Calculations on B2 PdMg with PBE yield a V/N of 16.1 Å³/atom. In the lab, it shows a volume of 15.19 Å³/atom (diffraction).

Calculations on KO₃Br [R3m] with LDA yield a V/N of 15.2 Å³/atom. When it is measured, the volume is 16.95 Å³/atom (diffraction).

Calculations on LiPN2 [I-42d] with PBE yield a V/N of 9.6 Å³/atom. In experiments on LiPN2 (I-42d), the volume is 9.31 Å³/atom (diffraction).

Calculations on Mg2Si [Fm-3m] with PBE yield a V/N of 21.4 Å³/atom. When it is measured, the volume is 21.34 Å³/atom (diffraction).